Simulation summary

corundum-type Mg<sub>4</sub>Nb<sub>2</sub>O<sub>9</sub> | hybrid DFT (HSE06) | lattice constant a 5.152 Å | lattice constant c 13.994 Å [expt.: a = 5.161, c = 14.028 Å (diffraction)]
Pb<sub>4</sub>Ga<sub>4</sub>GeS<sub>12</sub> in No. 114 | r²SCAN+rVV10 | formation energy -0.74 eV/atom
tetragonal pentamolybdenum trisilicide in No. 140 | optB86b-vdW | volume 14.3 Å³/atom [expt.: volume 14.17 Å³/atom (diffraction)]
Zr<sub>2</sub>InC MAX phase in No. 194 | PBE0 | lattice constant a 3.347 Å | lattice constant c 15.034 Å [expt.: a = 3.34, c = 14.91 Å (MAX phase)]
arsenic(III) iodide in No. 148 | r²SCANh | computed least direct gap 3.10 eV
α-MnAs in P63/mmc | B3LYP | formation energy -0.37 eV/atom [expt.: formation enthalpy -59 kJ/mol (single crystal, 298.15 K)]
PbFCl-type bismuthyl bromide | HSEsol (remark: the highest polar mode's) | TO phonon at Γ 495 cm⁻¹
Fe<sub>2</sub>Mo<sub>3</sub>O<sub>8</sub> in No. 186 | hybrid DFT (HSE06) | computed band gap 2.04 eV [expt.: band gap 1.0 eV (polar hexagonal A2Mo3O8 (kamiokite type), single crystal, optical transmittance)]
Mg<sub>2</sub>GeSe<sub>4</sub> in No. 62, r²SCAN-relaxed geometry | G0W0@r²SCAN | computed band gap 3.03 eV [expt.: band gap 2.02 eV (orthorhombic, single crystal)]
TmZn in Pm-3m | SCAN | lattice constant a 3.472 Å [expt.: a = 3.516 Å (CsCl type, 298 K)]
MgCu2-type CePt<sub>2</sub> | revTPSS | lattice constant a 7.670 Å [expt.: a = 7.71 Å (Cu2Mg type (C15))]
tungsten tetrachloride in No. 12 | DFT (PBE) | magnetic moment 0.00 μB/atom
beryllium telluride in No. 216 | vdW-DF2 | isotropic shear modulus 38.2 GPa | isotropic Young's modulus 91.7 GPa | isotropic Poisson's ratio 0.201 | elastic constant C11 89.6 GPa | elastic constant C12 31.8 GPa | elastic constant C13 31.8 GPa [expt.: BeTe (F-43m): C11 89 GPa (film, Raman frequencies of folded acoustic phonons)]
barium pentatitanate in No. 14 | r²SCAN0 | computed least direct gap 5.45 eV
Cs<sub>2</sub>Sb in No. 62 | r²SCAN+D4 | lattice constant a 16.286 Å | lattice constant b 6.418 Å | lattice constant c 11.191 Å [expt.: a = 15.985, b = 6.319, c = 10.995 Å (diffraction, on the paper's own axes)]
potassium ferrite in No. 61 | DFT (PBEsol) | volume 15.1 Å³/atom [expt.: volume 15.55 Å³/atom (diffraction)]
heazlewoodite (nickel subsulphide) | r²SCANh | formation energy -0.43 eV/atom [expt.: formation enthalpy -203 kJ/mol (trigonal, 298 K)]
Heusler Co<sub>2</sub>TiSn in No. 225 | vdW-DF-cx | volume 13.6 Å³/atom [expt.: volume 13.96 Å³/atom (diffraction)]
KSbSe<sub>2</sub> in No. 2 | RPBE | computed band gap 1.37 eV
α-CsCl in Pm-3m | r²SCAN0 | computed least direct gap 7.72 eV [expt.: band gap 8.3 eV (CsCl type, mostly low-temperature values)]
Nb<sub>2</sub>CAs MAX phase in No. 194 | AM05 | longitudinal speed of sound 6.99 km/s | transverse speed of sound 3.99 km/s | Debye temperature 543 K [expt.: Debye temperature 520 K (211 MAX phase, calorimetric)]
B2 TiOs in Pm-3m | HSE06+D3 | volume 13.9 Å³/atom [expt.: volume 14.61 Å³/atom (diffraction)]
Cs<sub>2</sub>MgGe<sub>3</sub>Se<sub>8</sub> in No. 19 | B3LYP (remark: it relaxed far from the starting structure) | computed band gap 2.89 eV [expt.: band gap 2.04 eV (orthorhombic)]
K<sub>2</sub>Ca(CO<sub>3</sub>)<sub>2</sub> in No. 166 | PBEsol, Reuss's bound at 300 K, on the crystal relaxed again in that | bulk modulus 36 GPa [expt.: bulk modulus 48.8 GPa (single crystal, 298 K, single-crystal synchrotron XRD in helium to 6 GPa)]